MnTe in P63/mmc / SevenNet-0 (machine-learned potential) (remark: doubtful: it relaxed to a cell whose proportions differ from the given one's by over 8%) / V/N: 22.9 A^3/atom; vs experiment: volume = 24.89 Å³/atom (diffraction)
Pb₃As₂O₈ in C2, No. 5 / PET-OMAD-S (machine-learned potential) (remark: without LO-TO splitting) / top zone-centre optical mode: 790 1/cm
ordered Cd₀.₅Zn₀.₅Se in R3m, No. 160, +2% (0001) biaxial strain / Stillinger-Weber (force field) (remark: without LO-TO splitting) / top zone-centre optical mode: 310 1/cm
WMoP₃Bi in Cm, No. 8 / BLYP / E_form: 0.06 eV per atom
Cu₂Cd₅ in P6₃/mmc, No. 194, ε = +1.5% along [0001], all other strain components zero / r²SCAN / electronic density of states near the Fermi level (within about 0.4 eV): 0.249 states/eV per atom
CaTaO3 in Pm-3m, -1.5% uniaxial strain along [110] / GGA-PBEsol / electronic density of states near the Fermi level (within about 0.2 eV): 0.225 states/eV per atom / strain energy: 0.816 meV atom⁻¹ / uniaxial normal stress (compression negative): -1.320 GPa
Ba₃SnTi₂O₉ in P4/mmm, No. 123 / rigid-ion Morse (force field) / lowest optical-branch frequency at the BZ center (negative for an imaginary mode): 95.94 1/cm
Mg₂BiSb₃O₁₂ in Cmm2, No. 35 / HSE06@PBE / calculated energy gap: 2.27 eV